Calculated properties

## Mg5TeSe4 (#156)
HSE06 results
high-frequency dielectric constant: 4.42
optical index n: 2.10
birefringence magnitude: 0.029
reflectance R (hν < Eg): 0.126
electronic polarizability αe: 34.9 Å³ per formula unit

## SrMoF7 (#4)
HSE06 results
high-frequency dielectric constant: 2.50
optical index n: 1.58
birefringence magnitude: 0.038
reflectance R (hν < Eg): 0.051
electronic polarizability αe: 9.26 Å³ per formula unit

## LaAgNb2O7 (#119)
HSE06 results
high-frequency dielectric constant: 4.28
optical index n: 2.07
birefringence magnitude: 0.014
reflectance R (hν < Eg): 0.121
electronic polarizability αe: 20.2 Å³ per formula unit

## Na2TiO3 (#15)
r²SCAN results
high-frequency dielectric constant: 3.06
phonon contribution to the static permittivity: 6.45
optical index n: 1.75
birefringence magnitude: 0.258
reflectance R (hν < Eg): 0.074
electronic polarizability αe: 7.72 Å³ per formula unit

## rubidium cadmium chloride (#62)
r²SCAN and r²SCAN+rVV10 results
high-frequency dielectric constant: 2.98
phonon contribution to the static permittivity: 3.60
optical index n: 1.73
birefringence magnitude: 0.042
reflectance R (hν < Eg): 0.071
electronic polarizability αe: 12.6 Å³ per formula unit
experimental value: refractive index 1.736 (powder, at 589 nm, greatest principal value, grain immersion in white light)

## anatase TiO2 (I41/amd)
r²SCAN results
high-frequency dielectric constant: 6.01
phonon contribution to the static permittivity: 41.0
optical index n: 2.45
birefringence magnitude: 0.090
reflectance R (hν < Eg): 0.177
electronic polarizability αe: 5.11 Å³ per formula unit
experimental value: electronic permittivity 6.25 (anatase, single crystal, from square of refractive index), refractive index 2.52 (anatase, mean index), size of the birefringence 0.07 (anatase, single crystal, at 589 nm)

## Hf2(AsO4)2(SO4) (#9)
r²SCAN results
remark: has imaginary modes
high-frequency dielectric constant: 2.78
optical index n: 1.67
birefringence magnitude: 0.027
reflectance R (hν < Eg): 0.063
electronic polarizability αe: 24.6 Å³ per formula unit
ωLO,max: 1227 cm^-1

## LaSbS3 (#14)
r²SCAN and r²SCAN+rVV10 results
high-frequency dielectric constant: 7.05
phonon contribution to the static permittivity: 9.58
optical index n: 2.66
birefringence magnitude: 0.116
reflectance R (hν < Eg): 0.205
electronic polarizability αe: 20.5 Å³ per formula unit